Simulation summary

At the r²SCAN level, WIr (space group P4/nmm) shows an average volume per atom of 15.1 Å3/atom. In the lab, WIr (Pmma) shows a volume of 14.78 Å³/atom (diffraction). At the r²SCAN level, NaLiAu$_2$Pb$_2$Te$_4$ (space group P2) (-1% [100] uniaxial strain) shows an average volume per atom of 31.0 Å3/atom. According to HSEsol, TiNi4Ga (space group Cmmm) has an average volume per atom of 12.0 Å3/atom. According to HISS, HgIn$_4$As$_4$Se (space group R3m) has an average volume per atom of 28.1 Å3/atom. According to HSE, CaCo$_2$SiSb (space group I4mm) (-1.2% (001) biaxial strain) has an average volume per atom of 16.6 Å3/atom. According to PBEsol+U, SbCrF6 (space group R-3) has an average volume per atom of 13.8 Å3/atom. At the r²SCAN level, Sn$_8$CSi (space group I-4) shows an average volume per atom of 28.9 Å3/atom. According to r2SCAN+D3(BJ)-ATM, cubic LuH$_2$ has an average volume per atom of 10.3 Å3/atom. Experiment gives LuH2 (Fm-3m) a volume of 10.62 Å³/atom (diffraction). At the PET-MAD-S 1.6+D3(BJ) (machine-learned potential) level, RbCa2Cl5 (space group Immm) (at 3 GPa) shows an average volume per atom of 24.4 Å3/atom. At the HSE level, PbCd$_3$S$_4$ (space group Cm) shows an average volume per atom of 26.5 Å3/atom. At the LDA level, KSeO$_4$ (space group P-1) shows an average volume per atom of 15.7 Å3/atom. According to HSE, Ti$_4$W$_5$ (space group P-3m1) has an average volume per atom of 16.0 Å3/atom. According to SG4, CaLaPdZn$_2$ (space group C2) has an average volume per atom of 21.8 Å3/atom. At the PET-OMat-S (machine-learned potential) level, WTi$_2$SiC$_4$ (space group P3m1) shows an average volume per atom of 12.5 Å3/atom. According to PET-OMAD-S (machine-learned potential), scheelite-type PbMoO$_4$ (6 GPa) has an average volume per atom of 13.7 Å3/atom. Experimentally, PbMoO4 (I41/a) at ambient pressure has a volume of 14.90 Å³/atom (diffraction). According to r²SCAN, Ag2MgSnS3Se (space group Cm) has an average volume per atom of 24.7 Å3/atom.